Calculated properties

With r2SCAN meta-GGA, we obtain for CuZr2MoN4 (P1) a volume of 12.4 Å³/atom.

Calculations on tetragonal GaBe₂Ni₄Mn (No. 123) with r2SCAN meta-GGA yield a volume of 10.6 Å³/atom.

With r2SCAN+rVV10, we obtain for monoclinic Ga₄BaC₅ (No. 6) a volume of 15.8 Å³/atom.

With r2SCAN meta-GGA, we obtain for YSi2N3 (Pnma) a volume of 12.7 Å³/atom.

With r2SCAN meta-GGA, we obtain for rhombohedral Be₄LiBN₄ (No. 166) a volume of 7.6 Å³/atom.

Calculations on orthorhombic ZrGe₂ (zirconium digermanide) (No. 63) with r2SCAN meta-GGA yield a volume of 18.3 Å³/atom. Experimentally, it has a volume of 17.78 Å³/atom (diffraction).

Calculations on triclinic TiMg₃O₅ (No. 2) with r2SCAN meta-GGA yield a volume of 10.3 Å³/atom.

With r2SCAN meta-GGA, we obtain for orthorhombic Mg₅B₂ (No. 65) a volume of 16.7 Å³/atom.